Calculated properties

crystal & space group & system & method & remark & formation enthalpy [eV/atom] & observed \\
\hline
orthorhombic NiGe & No. 62 & - & DFT (r2SCAN) & - & -0.3 & - \\
beta-Ga2O3 & C2/m & - & DFT (PBE) & doubtful: it includes the strain energy of another functional's geometry & -1.8 & formation enthalpy = -260.3 kcal/mol (β, 298 K) \\
CaZrO₃ & No. 156 & - & LAK & doubtful: it includes the strain energy of another functional's geometry & -3.5 & CaZrO3 (Pnma): formation enthalpy = -1765.2 kJ/mol (298 K) \\
NbSnPtSe₂S₄ & - & isolated sheet & optB88-vdW & - & -0.5 & - \\
niccolite (NiAs) & - & - & DFT (PBEsol) & doubtful: it includes the strain energy of another functional's geometry & -0.3 & formation enthalpy = -72 kJ/mol (hexagonal, 298 K) \\
ordered Hf₀.₂₅Zr₀.₂₅Ti₀.₅O₂ & No. 89 & - & MACE-MPA-0 (machine-learned potential) & - & -3.4 & - \\
CeS & Fm-3m & - & DFT (PBEsol) & - & -2.1 & formation enthalpy = -459.4 kJ/mol, or -2.381 eV/atom (298 K) \\
PtSSe & P21/m & - & optB88-vdW & - & -0.4 & - \\
ordered Sn₀.₅Ge₀.₅Se₂ & No. 10 & isolated sheet, 1 layer & rev-vdW-DF2 & doubtful: it includes the strain energy of another functional's geometry & -0.2 & - \\
Ga4Al2PN5 & C2 & - & DFT (r2SCAN) & - & -0.7 & - \\
ordered In₀.₄Ga₀.₄Al₀.₂P & No. 160 & - & DFT (PBEsol) & - & -0.3 & - \\
SrZnNF & No. 129 & - & DFT (PBEsol) & - & -1.6 & - \\
Sn3Ge3N8 & P-6 & - & DFT-LDA & doubtful: it includes the strain energy of another functional's geometry & -0.2 & - \\
ZrAsBr & No. 156 & isolated sheet, 1 layer & PBE+D3(BJ) & - & -0.9 & - \\
ordered Sn₀.₁Ge₀.₁Si₀.₈C & No. 21 & - & PW91 & doubtful: it includes the strain energy of another functional's geometry & -0.1 & - \\
Zintl phase NaTl & - & - & AM05 & doubtful: it includes the strain energy of another functional's geometry & -0.1 & formation enthalpy = -9 kcal/mol, or -0.195 eV/atom (298 K) \\
CaRuO₃ & No. 140 & - & DFT (PBEsol) & - & -1.9 & - \\
ordered Hf₀.₁₂₅Ti₀.₈₇₅Si & No. 6 & - & PET-MAD-S 1.6 (machine-learned potential) & - & -0.8 & - \\
Cd3HgSe4 & Pm & - & DFT (r2SCAN) & doubtful: it includes the strain energy of another functional's geometry & -0.6 & - \\
ferroelectric LiNbO₃ & No. 161 & - & DFT (PBE) & doubtful: it includes the strain energy of another functional's geometry & -2.6 & formation enthalpy = -1342 kJ/mol, or -2.782 eV/atom (rhombohedral, powder, 298 K, oxide melt solution calorimetry with thermochemical cycle) \\
In₄AlGaAs₂Sb₄ & No. 8 & - & DFT (PBE) & doubtful: it includes the strain energy of another functional's geometry & -0.1 & - \\
GeCSi3 & Cm & - & SevenNet-0 (machine-learned potential) & - & 0.3 & - \\
ZrWC₂ & No. 187 & - & DFT (r2SCAN) & - & -0.5 & - \\
ZnGaAlO₄ & No. 74 & - & PBE+D3(BJ) & doubtful: it includes the strain energy of another functional's geometry & -2.2 & - \\